DFT results

- Mn₄FePtNi₄, (110) film, ca. 9 Å thick, in the ordered crystal's own setting, outermost Mn sites occupied by Pd: hybrid DFT (HSE06) (remark: doubtful) spin polarisation in the vicinity of the Fermi level 15.46 %
- ZrTaAlC (space group P63mc), (10-10) surface, 13.7 Å film: DFT (r2SCAN) specific surface energy 2.75 J/m^2
- (010)-oriented anticotunnite Li₂O surface, 7.7 Å thick layer: HSE12s calculated band gap 4.00 eV [expt.: bulk Li2O (Fm-3m): band gap = 8.0 eV]
- RhIn₄ (space group P4/mmm, #123): hybrid DFT (HSE06) (remark: doubtful: it includes the strain energy of another functional's geometry) ΔHf -0.27 eV per atom
- YSc2N3 (space group P4/nmm), (100) surface, 8.2 Å film: DFT-PBEsol electron affinity (EA) 2.96 eV
- MgCu₅ (space group C2/m, #12): DFT-PBEsol bulk modulus B0 128 GPa
- Mo₃MnGa₂C₂ (space group P3m1, #156): DFT-PBEsol magnetic moment per atom 0.21 μB per atom
- BaAuGe₂ (space group Cmcm, #63): DFT-PBEsol ΔHf -0.58 eV per atom
- MoPt6Pd (space group P4/mmm), neutral Pd-on-Mo antisite, 32-atom cell: DFT (r2SCAN) density of electronic states g(E) within roughly 0.4 eV on either side of the Fermi level 1.029 states/eV per atom
- cubic CaSiO₃ perovskite, Re_Si defect, 1 out of 8: vdW-DF2 substitution energy 4.38 eV
- (110)-oriented Fe₃Co₃Pt₂Ni₂ surface (space group P4mm, #99), 5.9 Å thick layer: DFT (r2SCAN) work function 4.99 eV
- PtSeTe (space group P3m1, #156), V_Te⁰ defect (site 4 of 4), 36-atom simulation cell, with respect to the elemental phases: hybrid DFT (HSE06) (remark: doubtful: it includes the strain energy of another functional's geometry) formation enthalpy 1.37 eV
- IrRh₈ (space group I4/mmm, #139), Oᵢ⁰ defect, 27-atom supercell, Ir-rich conditions: TM (remark: doubtful: it includes the strain energy of another functional's geometry) formation enthalpy 2.05 eV
- CuGa₂AsS₂ (space group I4̄m2, #119), Zn_Ga defect, 1 out of 10: DFT-PBEsol unit cell dimension a 3.833 Å, lattice constant c 16.09 Å, mean dopant-site bond length (CN = 4) 2.370 Å, relative change in mean atomic volume -0.171 %
- (112̄0)-oriented WC-type RuB surface, 9.9 Å thick layer: hybrid DFT (HSE06) work function 4.28 eV
- (101̄1)-oriented Co₃Ge₂ surface (space group R3̄m, #166), 16.6 Å thick layer: DFT (r2SCAN) magnetic moment per atom 0.70 μB per atom
- Mo₂RuCu (space group P4mm, #99): DFT-PBEsol density of electronic states g(E) within roughly 0.4 eV on either side of the Fermi level 0.979 states/eV per atom
- La₂Pt₃InSi₄ (space group P4̄m2, #115), V_La⁰ defect, calculated in a cell of 30 atoms: hybrid DFT (HSE06) density of electronic states g(E) within roughly 0.4 eV on either side of the Fermi level 0.279 states/eV per atom
- MgZnPb₆S₆Se₂ (space group Imm2, #44): DFT (r2SCAN) volume 25.2 Å³/atom
- HfSi₂O₆ (space group C2/c, #15), Sn_Si defect, doped with 12.5% tin: mBEEF calculated largest eigenvalue gap in the neighborhood of the Fermi level 4.948 eV, calculated occupied-unoccupied gap 4.948 eV
- BaPtGa3, (100) film, about 11 Å thick, with Al for the outermost Ga: DFT (r2SCAN) density of electronic states g(E) within roughly 0.2 eV on either side of the Fermi level 0.589 states/eV per atom
- La2AlSi (space group P21/m), (110) surface, 10.0 Å film: r²SCAN+SOC work function 2.68 eV
- TlAlMo2O8 (space group P-3m1), neutral Ar interstitial, 36-atom cell: r²SCAN0 calculated largest eigenvalue gap in the neighborhood of the Fermi level 6.242 eV, calculated occupied-unoccupied gap 6.242 eV
- TaVO₅ (space group Pnma, #62), Br_O defect (site 1 of 4), 1 out of 20: hybrid DFT (HSE06) (remark: doubtful) calculated largest eigenvalue gap in the neighborhood of the Fermi level 1.569 eV
- Cu₂InAlS₂Se₂ (space group C2, #5), As_Se defect, 1 out of 10: mBEEF net spin magnetic moment per cell 0.998 μB, maximum spin magnetic moment on a single atom 0.161 μB
- HgGeTe (space group P3m1): DFT (LDA) (remark: doubtful: it includes the strain energy of another functional's geometry) ΔHf 0.00 eV per atom
- CaSn2Bi2 (space group R-3m), (10-11) surface, 11.6 Å film: hybrid DFT (HSE06) work function 4.30 eV
- Lu₂Zr₂O₇ (space group C2/m, #12): SevenNet-0 (machine-learned potential) ΔHf -3.46 eV per atom
- TiAlBr₆ (space group R3̄, #148): r²SCAN-L (remark: doubtful: it includes the strain energy of another functional's geometry) ΔHf -1.29 eV per atom
- TiWMo₂Co₁₂ (space group P6̄m2, #187): DFT-PBEsol density of electronic states g(E) within roughly 0.4 eV on either side of the Fermi level 0.941 states/eV per atom
- W₃MoCrN₅ (space group P3m1, #156): HSEsol (remark: doubtful: the cell's symmetry or starting geometry may have kept it from a lower structure) density of electronic states g(E) within roughly 0.4 eV on either side of the Fermi level 0.485 states/eV per atom
- Rb₆Na₂Au₄Bi₃Sb (space group Cm, #8): BLYP (remark: doubtful: it includes the strain energy of another functional's geometry) ΔHf -0.50 eV per atom